{"compound": "ZrGaSe", "space_group": "P4/nmm", "system": "(100) face, film 9.1 angstroms in thickness", "method": "r²SCAN+rVV10", "work function φ [eV]": 4.28}
{"compound": "ZrNbNiSi2", "space_group": "C2/m", "method": "r2SCAN", "unit cell dimension a [angstrom]": 9.907, "b [angstrom]": 3.686, "cell length c [angstrom]": 9.298, "volumetric mass density [g cm⁻³]": 6.603, "nearest-neighbor distance averaged over all atoms [angstrom]": 2.437, "cell angle beta (conventional cell) [deg]": 117.6}
{"compound": "Rb3Mn2Br7", "space_group": "I4/mmm", "system": "(001) surface, 13.6 Å film", "method": "r²SCAN+rVV10", "remark": "not the ground state", "E_vac − E_CBM [eV]": 2.48}
{"compound": "YbPtSb", "space_group": "F-43m", "system": "(110) face, film 9.2 angstroms in thickness", "method": "HSE06", "work function φ [eV]": 3.60}
{"compound": "MgZrN2", "space_group": "I41/amd", "system": "(110) face, film 14.1 angstroms in thickness", "method": "HSE06", "specific surface energy [J m-2]": 2.75}
{"compound": "ZrNbV4", "space_group": "F-43m", "system": "hafnium substitutional on zirconium, on 1 of 4 sublattice sites", "method": "vdW-DF-cx", "electronic density of states near the Fermi level (within about 0.4 eV) [states/eV per atom]": 1.580}
{"compound": "CdZnIn4O8", "space_group": "C2/m", "system": "neutral interstitial oxygen, 28-atom supercell, referenced to the pure elements", "method": "r2SCAN", "formation energy [eV]": 1.51}
{"compound": "SnGe7Si4", "space_group": "Pm", "method": "PBEsol", "K0 [GPa]": 74}
{"compound": "RbK5As2", "space_group": "P3m1", "system": "neutral copper at an interstitial site, supercell of 24 atoms", "method": "r2SCAN", "maximum displacement of a host atom from its unrelaxed position [angstrom]": 1.896}
{"compound": "MnAl6", "space_group": "Cmcm", "system": "Li substituting for Al (site 1 of 3), 1 in 24", "method": "HSE06", "electronic density of states near the Fermi level (within about 0.4 eV) [states/eV per atom]": 0.227}
{"compound": "TaWC2", "space_group": "P-6m2", "system": "(11-20) face, film 5.9 angstroms in thickness", "method": "PBEsol", "specific surface energy [J m-2]": 3.50}
{"compound": "LaFeIrSi2", "space_group": "I-4m2", "system": "(100) face, film 8.1 angstroms in thickness", "method": "PBEsol", "electronic density of states near the Fermi level (within about 0.2 eV) [states/eV per atom]": 0.689, "spin polarization P close to the Fermi level [%]": -18.09, "largest local spin magnetic moment μ_spin [μ_B]": 1.805}
{"compound": "cubic dimagnesium germanide", "method": "evGW0@r²SCAN", "theoretical Eg [eV]": 0.50, "lab value": "band gap 0.54 eV (polycrystal)"}
{"compound": "InSc2AlO6", "space_group": "Cm", "method": "MACE-MPA-0 (machine-learned potential)", "remark": "doubtful: the cell and its end members may not have kept one structure", "ΔE_mix vs. Cm InSc3O6 and Cm InAl3O6 [meV per atom]": 29.71}
{"compound": "Li2CaI4", "space_group": "C2/m", "system": "(110) surface, 17.3 Å film", "method": "r2SCAN", "E_vac − E_CBM [eV]": 2.46}
{"compound": "ScZr4Se8", "space_group": "R-3m", "system": "neutral zirconium-on-selenium antisite (4-fold site), 26-atom supercell, referenced to the pure elements", "method": "optB86b-vdW", "remark": "doubtful: it includes the strain energy of another functional's geometry", "formation energy [eV]": 3.57}